Calculations on monoclinic Ti3SeS2 in Cm, #8 with DFT-LDA yield a calculated band gap of 0.00 eV.

With GGA-PBEsol, we obtain for monoclinic Ni2PdCoSi8 in Cm, #8 (+1.6% biaxial strain in the (001) plane) a calculated band gap of 0.00 eV.

Calculations on monoclinic NbMo2CN2 in Pm, #6 with GGA-PBE yield a calculated band gap of 0.00 eV.

With DFT-LDA, we obtain for Pb2Sn2Se3Te3 in Cm a calculated band gap of 0.00 eV.

Calculations on rock-salt NaBr in Fm-3m (at 4 GPa) with HSE06 hybrid DFT yield a calculated band gap of 5.77 eV. When NaBr (Fm-3m) at ambient pressure is measured, the band gap is 7.7 eV (single crystal).

With GGA-PBE, we obtain for HfNbTi2O8 in Cm (+1.5% biaxial strain in the (001) plane, other dimensions held) a calculated band gap of 0.00 eV.

Calculations on tetragonal TiZr2HfO8 in I-42m, #121 (+1.6% uniaxial strain along [001]) with HSE06 hybrid DFT yield a calculated band gap of 5.10 eV.

Calculations on rhombohedral AlGa2InO6 in R3, #146 (+1% biaxial strain in the (0001) plane) with mBJ yield a calculated band gap of 4.13 eV.

Calculations on a nanosheet of Ga3TeSeS (+1.5% biaxial strain in its plane) with PBE0@PBE yield a calculated band gap of 2.90 eV.

Calculations on alpha-silicon nitride (+1.5% biaxial strain in the (0001) plane, other dimensions held) with HSE06@PBE yield a calculated band gap of 5.87 eV. When unstrained Si3N4 (P31c) is measured, the optical gap is 5.6 eV (powder, diffuse reflectance edge).

Calculations on orthorhombic SiSn in Pmma, #51 (-1.2% biaxial strain in the (100) plane) with GGA-PBEsol yield a calculated band gap of 0.00 eV.

Calculations on NiBr2 in P-3m1 (started as octahedral (1T)) with HSE03 yield a calculated band gap of 2.95 eV. Experiment gives NiBr2 (R-3m) a band gap of 3.5 eV (single crystal, 100 K, photoconductivity).

With GGA-PBEsol, we obtain for marcasite-type FeSe2 in Pnnm (+2.4% uniaxial strain along [010]) (remark: doubtful: the k-points may have missed a band edge, or a crossing of bands) a calculated band gap of 0.35 eV. Experimentally, unstrained FeSe2 (orthorhombic, Pnnm) has a band gap of 1.0 eV.

With DFT-LDA, we obtain for orthorhombic Mo3WO8 in Pmm2, #25 a calculated band gap of 0.49 eV.

With HSE06@PBE, we obtain for rhombohedral Ga5InN6 in R3, #146 (+1.6% biaxial strain in the (11-20) plane, other dimensions held) a calculated band gap of 2.05 eV.

With GGA-PBE, we obtain for tetragonal Fe2Cr2C in P4/mmm, #123 (-1% uniaxial strain along [001]) (remark: doubtful) a calculated band gap of 0.00 eV.